Measurements on unstrained BN (hexagonal, P63/mmc) find a band gap of 6.4 eV (approximate). HSE06@PBE predicts that h-boron nitride ((0001)-plane biaxial strain: -4.5%) has a calculated band gap of 5.18 eV.
GGA-PBEsol gives HfNb₂P (#63) (5 GPa) a calculated band gap of 0.00 eV.
GGA-PBEsol gives Co₄NiVS₈ (#160) a calculated band gap of 0.00 eV.
DFT-LDA predicts that Sc₄Li₃Zn (#123) has a calculated band gap of 0.00 eV.
DFT-LDA gives Hg₅ZnS₂Te₄ (#156) (uniaxial strain ε = +1% along [1-100]) a calculated band gap of 0.00 eV.
optB88-vdW gives CsRb₂PO₄ (#121) a calculated band gap of 3.55 eV.
TASK predicts that Ta₅W₄Mo (#123) has a calculated band gap of 0.00 eV.
HSE gives ZrTiPd₂Si₂ (#115) a calculated band gap of 1.07 eV.
HSE predicts that TiTa2W8 (C2/m) has a calculated band gap of 0.00 eV.
DFT-LDA predicts that PdCu₂Cd₂ (#166) has a calculated band gap of 0.00 eV.
Experiment gives unstrained Cd2GeO4 (amorphous) an optical gap of 3.4 eV. BEEF-vdW predicts that cadmium orthogermanate (#139) (using the Pb₂GeO₄ cell parameters) has a calculated band gap of 0.00 eV.
HSE06+D3 predicts that RuN₃O₃Cl (#186) has a calculated band gap of 2.25 eV.
Measurements on unstrained La4Ti3O12 (R-3) find a band gap of 3.9 eV (powder, diffuse reflectance). GW (G0W0 from HSE06) predicts that La4Ti3O12 (R-3) (+1.6% biaxial strain in the (0001) plane) has a calculated band gap of 4.82 eV.
HSEsol predicts that WMoIr₂Ru₄ (#38) (using the WMoIr₂Co₄ cell parameters) has a calculated band gap of 0.00 eV.
HSE gives BeCaO₂ (#122) (+1.5% biaxial strain in (001), no Poisson relaxation) a calculated band gap of 6.40 eV.
GGA-PBEsol gives KCdInCl₆ (#149) (using the RbCdInCl₆ cell parameters) a calculated band gap of 3.54 eV.
In the lab, WSe2 (P-6m2) shows an optical gap of 1.74 eV (film, 1 layer, 0 K, photoluminescence of the neutral exciton). GW (G0W0 from PBEsol) gives tungsten diselenide (#187) a calculated band gap of 1.73 eV.
HSE predicts that NbTi₂Si₂C₅ (#156) has a calculated band gap of 0.00 eV.
HSE12s predicts that Y8C2BiPb3 (Amm2) (-0.8% biaxial strain in the (001) plane) has a calculated band gap of 0.00 eV.
sX-LDA gives AgCuBi₂O₂Se₂ (#115) a calculated band gap of 1.19 eV.
PBEsol+DMFT predicts that Hf₂FeSi (#119) has a calculated band gap of 0.00 eV.
GGA-PBEsol predicts that Cr₃WB₄ (#7) ((001)-plane biaxial strain: -1.2%) has a calculated band gap of 0.00 eV.
In the lab, unstrained GaN (zincblende, F-43m) shows a band gap of 3.28 eV (0 K). GW (G0W0 from PBEsol) predicts that beta-gallium(III) nitride (uniaxial strain ε = -1.6% along [110]) has a calculated band gap of 2.88 eV.
HSE gives Cu₂HgSnSe₂S₂ (#42) ((001)-plane biaxial strain: -1.6%) a calculated band gap of 0.57 eV.